Calculated properties

At the HSE06 level, ScGaIn₂S₆ (space group Pm) (on the lattice of ScGaBi2S6) shows a calculated direct gap E_g,dir of 2.611 eV.
According to HSE06, Ti₂MoGa₂ (space group C2/m) (remark: doubtful: it relaxed to a cell whose proportions differ from the given one's by over 8%; without LO-TO splitting) has a highest Γ-point phonon frequency of 284 cm-1.
According to mTASK, Cr2P2O7 (space group C2/m) (remark: not the ground state) has a net magnetization of 0.73 μB per atom.
At the r²SCANh level, Ag2SnSeSTe (space group Cc) shows a mixing enthalpy with respect to Cmc21 Ag₂SnSe₂Te and Cmc21 Ag₂SnS₂Te of -0.682 meV/atom.
At the LDA level, Nb2Fe (space group P-3m1) (on the lattice of Nb2Ru) shows a net magnetization of 0.00 μB per atom.
At the PBEsol level, Sc2S (space group P4/nmm) (+1.5% biaxial strain in the (100) plane) (remark: without LO-TO splitting) shows a highest Γ-point phonon frequency of 368 cm-1.
At the PET-MAD-S 1.6 (machine-learned potential) level, AlBN₂ (space group P4̄m2) shows a lowest zone-center optical phonon frequency (negative if imaginary) of 447.6 cm-1, a directionally averaged lattice thermal conductivity κ_L at 300 K of 104.2 W/(m K), a lattice thermal conductivity perpendicular to the c axis at 300 K of 115.5 W/(m K), a κ_ph ∥ c at 300 K of 81.64 W/(m K) and a lattice thermal conductivity (κ_xx + κ_yy + κ_zz)/3 at 300 K with one isotope per element of 106.7 W/(m K).
At the vdW-DF2 level, Mg2Cd5Te7 (space group Imm2) shows a CBM effective mass of 0.07 mₑ.
According to MACE-MPA-0 (machine-learned potential), MgYAuGa (space group F4̄3m) (+1% uniaxial strain along [110]) has a lowest zone-center optical phonon frequency (negative if imaginary) of 75.64 cm-1.
According to SevenNet-l3i5 (machine-learned potential), K6O2Te (space group P-31m) has a bulk modulus B of 24 GPa.
According to SevenNet-l3i5 (machine-learned potential), Sr₃La₂O₅Te (space group P4/mmm) (remark: doubtful: it relaxed to a cell whose proportions differ from the given one's by over 8%) has a c44 of 12.30 GPa, a Poisson's ratio (Hill) of 0.388, a longitudinal wave speed c_L in a polycrystal of 3.905 km/s, an aggregate shear-wave velocity V_S of 1.668 km/s and a Debye temperature from elastic constants of 198.2 K.
At the vdW-DF3-opt2 level, zirconium(IV) telluride (ZrTe₂) (space group R3̄m) (-1.2% uniaxial strain along [11-20]) shows a calculated bandgap energy of 0.00 eV.
According to HSE06, TaWRu₄Pt₂ (space group I4/mmm) has a calculated bandgap energy of 0.00 eV.
At the PBEsol+D3(BJ) level, BTeF (space group Amm2) (remark: doubtful: it relaxed to a cell whose proportions differ from the given one's by over 8%) shows a CBM effective mass of 0.47 mₑ.
At the r²SCAN level, Ba₂MgInZn₂Ga₄ (space group C222) (remark: without LO-TO splitting) shows a highest Γ-point phonon frequency of 242 cm-1.
According to LDA, CaLiPb (space group I4/mmm) has a density of electronic states g(E) within roughly 0.2 eV on either side of the Fermi level of 0.670 states/eV per atom.
According to N12, SrMg₂NSb (space group P4/mmm) (remark: doubtful: the cell and its end members may not have kept one structure) has a mixing enthalpy with respect to Pm3̄m Sr₃NSb and Pm3̄m Mg₃NSb of 101.8 meV/atom.
According to SevenNet-l3i5 (machine-learned potential), ruthenium oxide (RuO₂) (space group P4₂/mnm) (+3% biaxial strain in the (110) plane) has a lowest zone-center optical phonon frequency (negative if imaginary) of 132.5 cm-1.
At the PBEsol level, TaMo₂ (space group Cmcm) (remark: without LO-TO splitting) shows a highest Γ-point phonon frequency of 248 cm-1.
According to PBEsol, D022 MoNi3 (space group I4/mmm) has a c13 of 204.8 GPa, a c33 of 363.4 GPa, a c44 of 152.4 GPa, a direction-averaged ω_p of 4.500 eV, a free-carrier plasma energy in the ab plane of 5.214 eV and a c-axis Drude plasma frequency of 2.522 eV.
At the vdW-DF2 level, SrPtAs (space group P-6m2) shows an atomic volume of 26.1 Å3/atom.
At the PBEsol level, Y₃ScCu₄ (space group P4/mmm) shows a calculated bandgap energy of 0.00 eV.
At the PBEsol level, MgPbF₆ (space group Fm3̄m) shows a CBM effective mass of 0.59 mₑ.
According to r²SCAN, layered hexagonal MgMoN₂ (at 3 GPa) has an atomic volume of 9.5 Å3/atom. When MgMoN2 (P63/mmc) at ambient pressure is measured, the volume is 9.68 Å³/atom (298 K, diffraction).
According to LDA, CaGaH5 (space group P21) (+2% biaxial strain in the (001) plane) has a calculated bandgap energy of 1.86 eV.
At the r²SCAN level, AlW₂Ti (space group Imm2) shows an atomic volume of 15.8 Å3/atom.
At the PBEsol level, CuHg2InS4 (space group Cm) shows an atomic volume of 22.9 Å3/atom.
According to r²SCAN+rVV10, Heusler MnCo₂Ge (-4.5% biaxial strain in the (001) plane, other dimensions held) has a density of electronic states g(E) within roughly 0.2 eV on either side of the Fermi level of 0.262 states/eV per atom, a mean magnitude of the group velocity on the Fermi surface of 6.036 10⁵ m/s, a spin polarization P close to the Fermi level of 97.07 %, a largest single-site spin moment (m_max) of 3.085 μ_B, an energy relative to the unstrained structure of 80.00 meV/atom and an average of the two in-plane principal stresses (tension taken as positive) of -28.01 GPa. Experimentally, unstrained MnCo2Ge (Fm-3m) has an ordered moment of 3.61 μB (for Mn, spin moment, neutron scattering).
At the SG4 level, Sn₇Pb (space group P4̄3m) shows a longitudinal wave speed c_L in a polycrystal of 3.289 km/s, an aggregate shear-wave velocity V_S of 1.777 km/s and a Debye temperature from elastic constants of 179.5 K.
At the r²SCAN level, In₂Al₂AsBi₃ (space group R3m) (remark: without LO-TO splitting) shows a highest Γ-point phonon frequency of 341 cm-1.
At the EV93 level, K₂ZnPbO₄ (space group P2/m) shows a CBM effective mass of 0.40 mₑ.
At the r²SCAN+SOC level, dinickel phosphide (Ni₂P) (space group I4/mcm) (at 8 GPa) shows an atomic volume of 10.8 Å3/atom. In experiments on Ni2P (P-62m) at ambient pressure, the volume is 11.17 Å³/atom (diffraction).